1. ordered Ge<sub>0.75</sub>Si<sub>0.25</sub> (space group P2<sub>1</sub>/m, No. 11), (001) face, 13.0 Å thick hydrogen-passivated film: HSEsol calculated minimum vertical band gap 1.116 eV
2. AgCd<sub>2</sub>GaS<sub>4</sub> (space group I-42m, No. 121), (100) face, film thickness 8.6 Å: HSE06 calculated minimum vertical band gap 2.465 eV; vs expt.: bulk AgCd2GaS4 (Pmn21): band gap = 2.15 eV (300 K)
3. SiS2, (010) film, about 12 Å thick: HSE06 calculated minimum vertical band gap 3.655 eV
4. Fr<sub>2</sub>SnI<sub>4</sub>, slab cut parallel to the (100) plane, ~9 Å thick, indexed on the ordered crystal's axes, outermost I replaced by Br: HISS calculated minimum vertical band gap 2.100 eV
5. Ba<sub>2</sub>GeO<sub>4</sub> (space group I4/mmm, No. 139), (001) face, film thickness 6.5 Å: HSE06 calculated minimum vertical band gap 3.199 eV
6. MgO (space group P6<sub>3</sub>mc, No. 186), (11-20) face, film thickness 8.1 Å: HISS calculated minimum vertical band gap 5.307 eV; vs expt.: bulk MgO (Fm-3m): band gap = 7.8 eV
7. CuSbSe (space group Pmn21), (100) surface, 3.8 Å film: HSE06 calculated minimum vertical band gap 1.102 eV
8. Tl2PtCl5Br (space group I4mm), (100) surface, 10.4 Å film: HSE06 calculated minimum vertical band gap 2.847 eV